Within PBEsol, Nb2Se5 (space group Fdd2) (remark: without LO-TO splitting) is found to have a maximum zone-center phonon frequency (no LO-TO splitting) of 318 cm-1.
Experiment gives Al2O3 (corundum, R-3c) a highest zone-centre phonon of 751 cm⁻¹ (ceramic, Raman backscattering). θ-aluminum(III) oxide (space group #12) was studied in PBEsol (remark: without LO-TO splitting), where its maximum zone-center phonon frequency (no LO-TO splitting) equals 819 cm-1.
Hf2PtSe3STe2 (space group #8) was studied in SevenNet-l3i5+D3(BJ) (machine-learned potential) (remark: without LO-TO splitting), where its maximum zone-center phonon frequency (no LO-TO splitting) equals 294 cm-1.
Within PET-OMAD-S (machine-learned potential), ScSi2TaO8 (space group #82) (remark: without LO-TO splitting) is found to have a maximum zone-center phonon frequency (no LO-TO splitting) of 879 cm-1.
ZrMo2Se8 (space group P-3m1) was studied in r2SCAN+D3(BJ) (remark: without LO-TO splitting), where its maximum zone-center phonon frequency (no LO-TO splitting) equals 378 cm-1.
Within MACE-MPA-0+D3(BJ) (machine-learned potential), Sr4B2O6BrCl (space group #156) (remark: without LO-TO splitting) is found to have a maximum zone-center phonon frequency (no LO-TO splitting) of 1214 cm-1.
Within HSE06, Sc3Al2N5 (space group R-3m) (+1% biaxial strain in the (0001) plane) (remark: without LO-TO splitting) is found to have a maximum zone-center phonon frequency (no LO-TO splitting) of 762 cm-1.
Within LDA, ScAgCuIn (space group #216) (remark: without LO-TO splitting) is found to have a maximum zone-center phonon frequency (no LO-TO splitting) of 223 cm-1.
Within PBEsol, MgHgZn2Te4 (space group #160) (remark: without LO-TO splitting) is found to have a maximum zone-center phonon frequency (no LO-TO splitting) of 270 cm-1.
Within PBEsol, Ta3Rh5 (space group Cmmm) (+1.6% biaxial strain in the (001) plane) (remark: without LO-TO splitting) is found to have a maximum zone-center phonon frequency (no LO-TO splitting) of 208 cm-1.
Cd2HgZn2Se5 (space group #160) was studied in PET-OMAD-S+D3(BJ) (machine-learned potential) (remark: without LO-TO splitting), where its maximum zone-center phonon frequency (no LO-TO splitting) equals 237 cm-1.
ordered InP0.75As0.25 (space group #25) was studied in GFN1-xTB (tight binding) (remark: without LO-TO splitting), where its maximum zone-center phonon frequency (no LO-TO splitting) equals 341 cm-1.
LiGaSeS (space group I212121) was studied in SevenNet-l3i5 (machine-learned potential) (remark: without LO-TO splitting), where its maximum zone-center phonon frequency (no LO-TO splitting) equals 346 cm-1.
Within r2SCAN, ordered Mg0.75Zn0.25S (space group #166) (remark: without LO-TO splitting) is found to have a maximum zone-center phonon frequency (no LO-TO splitting) of 396 cm-1.
ZnTeO4 (space group #13) (at 4 GPa) was studied in HSE06 (remark: without LO-TO splitting), where its maximum zone-center phonon frequency (no LO-TO splitting) equals 835 cm-1.
löllingite (iron diarsenide) was studied in PBEsol (remark: without LO-TO splitting), where its maximum zone-center phonon frequency (no LO-TO splitting) equals 342 cm-1.
Ta3Mg (space group #123) was studied in GAM (remark: without LO-TO splitting), where its maximum zone-center phonon frequency (no LO-TO splitting) equals 316 cm-1.
Mg3GaN3 (space group P4/mmm) was studied in HSE06 (remark: without LO-TO splitting), where its maximum zone-center phonon frequency (no LO-TO splitting) equals 853 cm-1.
Within LDA, GeSbSe3 (space group R3m) (remark: without LO-TO splitting) is found to have a maximum zone-center phonon frequency (no LO-TO splitting) of 229 cm-1.
Within PET-OMat-S+D3(BJ) (machine-learned potential), Ga4Te3Se (space group Pm) (remark: without LO-TO splitting) is found to have a maximum zone-center phonon frequency (no LO-TO splitting) of 281 cm-1.
Within LDA, MgZr2Sn (space group P4/mmm) (remark: without LO-TO splitting) is found to have a maximum zone-center phonon frequency (no LO-TO splitting) of 274 cm-1.
Within PBEsol, Ga2Si2O7 (space group #12) (remark: without LO-TO splitting) is found to have a maximum zone-center phonon frequency (no LO-TO splitting) of 1197 cm-1.
Within rVV10, MgCuZn2O4 (space group #25) (remark: without LO-TO splitting) is found to have a maximum zone-center phonon frequency (no LO-TO splitting) of 586 cm-1.
HfNbCS (space group #187) was studied in PET-MAD-S 1.6 (machine-learned potential) (remark: without LO-TO splitting), where its maximum zone-center phonon frequency (no LO-TO splitting) equals 607 cm-1.
AlSnO3 (space group #162) was studied in MACE-MPA-0 (machine-learned potential) (remark: without LO-TO splitting), where its maximum zone-center phonon frequency (no LO-TO splitting) equals 663 cm-1.
Experiment gives Ga0.2In0.8As (alloy, F-43m) a highest zone-centre phonon of 250 cm⁻¹ (far-infrared reflectivity). Within PET-MAD-S 1.6 (machine-learned potential), ordered Ga0.2In0.8As (space group #8) (remark: without LO-TO splitting) is found to have a maximum zone-center phonon frequency (no LO-TO splitting) of 236 cm-1.
Within PBEsol, Sc5Co4Ni (space group P4/mmm) (+2.4% uniaxial strain along [100]) (remark: without LO-TO splitting) is found to have a maximum zone-center phonon frequency (no LO-TO splitting) of 307 cm-1.
Y2HfTi3Ir4 (space group #21) (uniaxial [100] strain of +1.6%, laterally clamped) was studied in PBEsol (remark: without LO-TO splitting), where its maximum zone-center phonon frequency (no LO-TO splitting) equals 317 cm-1.
Within HSE06, Rb2PoI6 (space group I4/m) (remark: without LO-TO splitting) is found to have a maximum zone-center phonon frequency (no LO-TO splitting) of 137 cm-1.
Within PBEsol, Ba2ZnSeO6 (space group #225) (under biaxial strain of -1.2% in the (001) plane) (remark: without LO-TO splitting) is found to have a maximum zone-center phonon frequency (no LO-TO splitting) of 625 cm-1.
TlRbSe (space group #216) was studied in PBEsol (remark: without LO-TO splitting), where its maximum zone-center phonon frequency (no LO-TO splitting) equals 105 cm-1.
TiNb2Mo3 (space group #35) (under biaxial strain of +3.6% in the (100) plane) was studied in r2SCAN (remark: without LO-TO splitting), where its maximum zone-center phonon frequency (no LO-TO splitting) equals 223 cm-1.